{"compound": "monoclinic CdZnW2O8", "space_group": "P2", "system": "-3% equibiaxial strain in (001)", "method": "PBE0@PBE", "calculated band gap [eV]": 5.34}
{"compound": "zinc-blende ZnTe", "method": "GW (G0W0 from PBE)", "calculated band gap [eV]": 2.28, "measured": "band gap 2.2 eV (sphalerite)"}
{"compound": "trigonal GeBiSb3Te7", "space_group": "P3m1", "system": "-0.75% equibiaxial strain in (0001)", "method": "PBE0@PBE", "remark": "doubtful: the step to a band edge, which was taken from another method's bands, may not hold here", "calculated band gap [eV]": 1.19}
{"compound": "Ni3PdSi4", "space_group": "Pm", "system": "+2.4% uniaxial strain along [010]", "method": "LDA", "calculated band gap [eV]": 0.00}
{"compound": "CsCl-type AgBr", "space_group": "Pm-3m", "method": "HSE06", "calculated band gap [eV]": 1.33, "measured": "AgBr (Fm-3m): band gap 2.6 eV (optical excitation energy)"}
{"compound": "monoclinic Sc5AlN6", "space_group": "C2/m", "system": "+1.6% biaxial strain in (001), no Poisson relaxation", "method": "LDA", "remark": "doubtful: the gap is so narrow that the bands may be crossed or inverted", "calculated band gap [eV]": 0.08}
{"compound": "trigonal Cd3Be3SSe5", "space_group": "P3m1", "method": "PBE", "calculated band gap [eV]": 0.96}
{"compound": "trigonal ordered Ge0.625Si0.375", "space_group": "P3m1", "system": "-0.8% [11-20] uniaxial strain", "method": "PBEsol0", "calculated band gap [eV]": 1.32}
{"compound": "BaSrZr2O6", "space_group": "Amm2", "system": "on the lattice of BaSrTi2O6", "method": "PBE+U", "calculated band gap [eV]": 3.28}
{"compound": "monoclinic ordered PbSe0.6Te0.4", "space_group": "C2/m", "method": "AM05", "calculated band gap [eV]": 0.49}
{"compound": "trigonal RbAgGeF6", "space_group": "P3m1", "method": "HSE06@PBE", "calculated band gap [eV]": 5.05}
{"compound": "cubic dititanium carbide", "system": "-0.5% equibiaxial strain in (001)", "method": "LDA", "calculated band gap [eV]": 0.00}
{"compound": "tetragonal Ba2TiSnO6", "space_group": "P4/mmm", "system": "+1% equibiaxial strain in (001)", "method": "HSE06", "calculated band gap [eV]": 2.92}
{"compound": "ideal β-cristobalite germania", "system": "lattice fixed to that of TiO2", "method": "GW (G0W0 from LDA)", "calculated band gap [eV]": 3.43, "measured": "unstrained GeO2 (rutile, P42/mnm): band gap 4.68 eV (10 K, optical absorption)"}
{"compound": "cubic rubidium hydride", "space_group": "Fm-3m", "system": "lattice fixed to that of KH", "method": "GW (G0W0 from PBE)", "calculated band gap [eV]": 5.02}
{"compound": "trigonal W2MoReS8", "space_group": "P3m1", "system": "under 2 GPa", "method": "GFN1-xTB (tight binding)", "remark": "doubtful: it relaxed to a cell whose proportions differ from the given one's by over 8%", "calculated band gap [eV]": 0.00}